DFT results

## Rb2AuI5 (I4mm)
r2SCAN+rVV10 results
volume per atom: 41.9 Å3/atom

## sodium cadmium zinc fluoride NaCdZnF₆ (P4₂nm, #102)
DFT (r2SCAN) results
volume per atom: 13.3 Å3/atom

## Al2CO (P-4m2)
DFT (r2SCAN) results
volume per atom: 11.1 Å3/atom

## yttrium iridium germanide Y₄IrGe₃ (Pmm2, #25)
DFT (r2SCAN) results
volume per atom: 22.6 Å3/atom

## Sc₁₂Co₅Bi intermetallic (Immm, #71)
DFT (r2SCAN) results
volume per atom: 19.7 Å3/atom

## BaAg2In3 (C2/m)
DFT (r2SCAN) results
volume per atom: 26.3 Å3/atom

## CuSbSe (Pnma)
DFT (r2SCAN) results
volume per atom: 24.8 Å3/atom

## LiCdPO₄ (Pna2₁, #33)
DFT (r2SCAN) results
volume per atom: 11.6 Å3/atom
lab value: volume = 11.54 Å³/atom (diffraction)

## strontium copper palladium oxide SrCu₃Pd₄O₁₂ (Im3̄, #204)
r2SCAN+U results
volume per atom: 10.5 Å3/atom

## calcium nickel iridium germanide Ca₂Ni₄IrGe₃ (P4̄m2, #115)
DFT (r2SCAN) results
volume per atom: 16.0 Å3/atom

## Ga2AsSe4 (P4/nnc)
r2SCAN+rVV10 results
volume per atom: 24.9 Å3/atom

## Ba₈RhPdPt₂ intermetallic (Cmmm, #65)
DFT (r2SCAN) results
volume per atom: 43.2 Å3/atom

## lithium calcium indium chloride LiCa₂InCl₆ (R3, #146)
r2SCAN+rVV10 results
volume per atom: 26.5 Å3/atom

## titanium platinum tin germanide Ti₂Pt₂SnGe (Pm, #6)
DFT (r2SCAN) results
volume per atom: 18.6 Å3/atom

## potassium iridium oxide K₃Ir₂O₆ (R3̄, #148)
DFT (r2SCAN) results
volume per atom: 16.3 Å3/atom
lab value: volume = 16.19 Å³/atom (290 K, diffraction)

## magnesium thorium uranium oxide MgThUO₆ (P3̄1c, #163)
DFT (r2SCAN) results
volume per atom: 14.2 Å3/atom

## francium zinc fluoride FrZn₃F₉ (P6/mmm, #191)
DFT (r2SCAN) results
volume per atom: 14.2 Å3/atom

## Y5AuAl4 (P4/mmm)
DFT (r2SCAN) results
volume per atom: 23.4 Å3/atom

## lanthanum cobalt indium silicide La₃CoIn₃Si₂ (P6̄2m, #189)
DFT (r2SCAN) results
volume per atom: 24.0 Å3/atom

## alpha-molybdenum diboride
DFT (r2SCAN) results
volume per atom: 8.7 Å3/atom
lab value: volume = 8.36 Å³/atom (diffraction)

## BaAg₂Al₃ intermetallic (C2/m, #12)
DFT (r2SCAN) results
volume per atom: 22.8 Å3/atom

## PtIn₃Ga intermetallic (C2/m, #12)
DFT (r2SCAN) results
volume per atom: 22.6 Å3/atom

## La₃Sc₂Mg₃ intermetallic (Immm, #71)
DFT (r2SCAN) results
volume per atom: 29.6 Å3/atom

## TiNbPdCu intermetallic (P4mm, #99)
DFT (r2SCAN) results
volume per atom: 15.3 Å3/atom